Computed values

compound & symmetry & case & theory & remark & result & lab value \\
\hline
O$_7$Sc$_2$Si$_2$ & P2$_1$/m & - & vdW-DF-cx & doubtful: it includes the strain energy of another functional's geometry & formation energy per atom -3.3 eV/atom & - \\
CsCl-type HgLi & - & - & PBE+D3 & - & B$_0$ 32 GPa & - \\
Zn3S2Se & C222 & -2.4% uniaxial strain along [010] & HSE06@PBE & - & calculated VBM–CBM gap 2.0 eV & - \\
NbReGe2Si2 & Cm & +0.5% biaxial strain in the (001) plane & MACE-MPA-0 (machine-learned potential) & - & volume per atom 15 A^3/atom & - \\
NbHfO4 & P21212, No. 18 & fixed HfTiO4 cell & DFT (r2SCAN) & - & mean NN distance 1.960 Å; avg. NN distance at the Nb site (6 neighbors) 2.026 Å & - \\
Pd$_3$Sn & Pm$\bar{3}$m & fixed Ti$_3$Sn cell & DFT (PBEsol) & doubtful: differences from other cells or methods may come from unequal k-meshes, smearings or other settings & Voigt–Reuss–Hill shear modulus 40.77 GPa; VRH Young's modulus 107.7 GPa; C$_{11}$ 143.3 GPa; C$_{12}$ 78.15 GPa; C$_{44}$ 47.36 GPa; ν$_H$ 0.320 & - \\
Li3TiFe4O8 & P-1 & - & PBE+U & - & unit-cell edge length a 5.989 Å; lattice parameter b 6.001 Å; c lattice constant 6.007 Å & - \\
CuPt-ordered AsGa$_2$P & - & uniaxial [11$\bar{2}$0] strain of +1% & DFT (PBE) & without LO-TO splitting & top zone-centre optical mode 337 cm⁻¹ & - \\
MgZnSi2O6 & R3 & on the lattice of MgZnGe2O6 & DFT (PBE) & - & hole conductivity effective mass (directional harmonic mean) 1.826 m0 & - \\
HfTiO4 & P4/mmm & on the lattice of HfZrO4 & DFT (PBEsol) & - & mean NN distance 2.173 Å; avg. NN distance at the Ti site (8 neighbors) 2.167 Å & - \\
Bi$_2$GeTe$_4$ & - & ultrathin sheet & HSE06@PBE & - & calculated VBM–CBM gap 0.9 eV & - \\
GeO$_8$Pb$_2$Si & Cmm2 & - & MACE-MPA-0 (machine-learned potential) & - & formation energy per atom -1.5 eV/atom & - \\
SnSi11 & P-4m2 & +1% biaxial strain in the (001) plane & GFN1-xTB (tight binding) & - & lowest q = 0 optical phonon frequency ν$_{opt}$ (minus sign if imaginary) 51.58 cm⁻¹ & - \\
Al$_7$Co$_3$Pt$_6$Sc$_5$ & P$\bar{6}$ & - & DFT (PBE) & - & unit-cell edge length a 10.22 Å; c lattice constant 3.818 Å & - \\
KZnCO3F & P-6m2 & - & DFT (r2SCAN) & - & formation energy per atom -1.9 eV/atom & - \\
Hf$_3$O$_8$Sn & P3m1 & -3% (10$\bar{1}$0) biaxial strain & DFT (PBE) & - & CBM effective mass 1.00 m0 & - \\
AlC$_2$CuO$_6$ & R$\bar{3}$ & +1.5% (0001) biaxial strain & MACE-MPA-0 (machine-learned potential) & without LO-TO splitting & top zone-centre optical mode 1341 cm⁻¹ & - \\
rhombohedral O$_8$P$_2$Pb$_3$ & - & - & DFT-LDA & - & CBM effective mass 0.53 m0 & - \\
CoGePtSi & Pmc2$_1$ & - & DFT (PBE) & - & electronic density of states near the Fermi level (within about 0.2 eV) 0.252 states/eV per atom & - \\
Cu$_3$GeO$_4$ & Cm & at 12 GPa & rev-vdW-DF2 & - & unit-cell edge length a 4.245 Å; lattice parameter b 4.116 Å; ρ$_{calc}$ 7.117 g/cm3; mean NN distance 1.992 Å; longest Ge bond length in the first coordination shell 2.087 Å; ΔV/V$_0$ -14.99 % & - \\
CoNb$_2$Ru & P4/mmm & - & DFT (PBE) & - & unit-cell edge length a 3.104 Å; c lattice constant 6.336 Å; ρ$_{calc}$ 9.407 g/cm3; mean NN distance 2.687 Å & - \\
Ni$_2$Pt & Immm & - & DFT (PBEsol) & - & calculated VBM–CBM gap 0.0 eV & - \\
CdHgSSe & R3m & - & DFT (PBEsol) & - & unit-cell edge length a 4.236 Å; c lattice constant 20.71 Å; ρ$_{calc}$ 6.565 g/cm3; mean NN distance 2.560 Å & - \\
SrCaRu2O6 & I-42m & -0.8% biaxial strain in the (001) plane & DFT (r2SCAN) & - & magnetic moment per atom 0.4 μ_B/atom & - \\
Mo$_2$NbSe$_8$W & P$\bar{6}$m2 & - & r2SCAN+rVV10 & - & volume per atom 21 A^3/atom & - \\
Be4CdS5 & I-4m2 & - & DFT (PBEsol) & - & ρ$_{calc}$ 3.212 g/cm3; mean NN distance 2.148 Å; unit-cell edge length a 3.515 Å; c lattice constant 25.84 Å; avg. NN distance at the Be site (4 neighbors) 2.115 Å & - \\
rock-salt AlAs & Fm-3m & - & revPBE+D3(BJ) & - & volume per atom 17 A^3/atom & AlAs (F-43m): volume = 22.67 Å³/atom (diffraction) \\
CoGe$_2$Ni$_3$Si$_2$ & Pm & +1.6% (010) biaxial strain & PET-OMat-S (machine-learned potential) & - & ΔE vs. the undeformed cell 2.173 meV/atom; mean in-plane stress σ$_∥$ (positive = tensile) 1.772 GPa & - \\
C$_2$CdSnTi$_4$ & P$\bar{6}$m2 & -1.2% (0001) biaxial strain & PET-OMAD-S (machine-learned potential) & - & volume per atom 14 A^3/atom & - \\
BiLiO$_6$SnTi & R3 & - & DFT (PBE) & - & hole conductivity effective mass (directional harmonic mean) 2.131 m0 & - \\
O$_2$Ti(B) & C2/m & at 4 GPa & DFT (r2SCAN) & - & volume per atom 12 A^3/atom & TiO2 (P42/mnm) at ambient pressure: volume = 10.41 Å³/atom (diffraction) \\
Ag$_3$Sn$_2$Zn$_3$ & Pm & +1% (010) biaxial strain & DFT (PBEsol) & - & electronic density of states near the Fermi level (within about 0.2 eV) 0.288 states/eV per atom; ΔE vs. the undeformed cell 0.854 meV/atom; mean in-plane stress σ$_∥$ (positive = tensile) 0.893 GPa & - \\